First-principles data

In2VNb5 (space group I4/mmm, tetragonal) by LDA -> volume per atom 17.6 Å^3/atom
WNbSiC3 (space group P3m1, trigonal), -0.8% (10-10) biaxial strain by PBEsol -> volume per atom 12.1 Å^3/atom
OsSc2Mg3 (space group P4/mmm, tetragonal) by r2SCAN -> volume per atom 21.0 Å^3/atom
MgScIrSi (space group F-43m) by PET-OMat-S (machine-learned potential) -> volume per atom 15.6 Å^3/atom
CaSnO3 (calcium tin oxide) (space group R3c, rhombohedral) by r2SCAN -> volume per atom 12.6 Å^3/atom; vs experiment: CaSnO3 (Pm-3m): volume 10.97 Å³/atom (diffraction)
Mg4PbSeTe4 (space group I4/mmm, tetragonal), under 4 GPa pressure by r2SCAN -> volume per atom 25.2 Å^3/atom
CdHgSe2 (space group Cm), +0.75% biaxial strain in the (001) plane by r2SCAN -> volume per atom 29.4 Å^3/atom
CrW3Cu4Al4 (space group I4mm) by HSE06 -> volume per atom 13.9 Å^3/atom
Cd3HgSeTe3 (space group P3m1, trigonal) by B1WC -> volume per atom 32.4 Å^3/atom
AlCsS2 (space group C2/c, monoclinic) by r2SCAN -> volume per atom 31.3 Å^3/atom
InLaF4 (space group C2/c, monoclinic) by HSE03+SOC -> volume per atom 22.9 Å^3/atom
PtTa2 (space group I4/mcm, tetragonal) by MS-PBEl -> volume per atom 17.3 Å^3/atom